HSE06 hybrid DFT run on indium gallium aluminum nitride In₃GaAl₂N₆ [P3m1, no. 156] finished: volume = 13.0 Å³ per atom
DFT (PBEsol) run on ZnGa₄As₄S [R3m, no. 160] finished: lowest optical phonon at the zone centre (negative if imaginary) = 42.29 cm⁻¹
AK13 run on Ga₇NAs₆ [R3, no. 146], on the lattice of Al7NAs6 finished: calculated smallest direct gap = 1.062 eV
DFT (PBEsol) run on intermetallic Ir₃Li [P4/mmm, no. 123], on the lattice of Ir3Zn finished: phonon-limited resistivity at 300 K = 10.4 μΩ cm
r2SCAN meta-GGA run on AlPSSe₃ [P1, no. 1] finished: electron effective mass = 0.71 electron masses
DFT (PBEsol) run on In4Al3P6As [Cm], on the lattice of In4Al3P6Sb (remark: without LO-TO splitting) finished: highest zone-center phonon = 412 cm⁻¹
r2SCAN meta-GGA run on zinc aluminum selenide ZnAl₂Se₄ [P4̄2m, no. 111] finished: volume = 23.9 Å³ per atom; vs lab value: ZnAl2Se4 (I-4): volume 23.58 Å³/atom (diffraction)
r2SCAN meta-GGA run on intermetallic SrLaPd₆Au₄ [Immm, no. 71] finished: volume = 19.6 Å³ per atom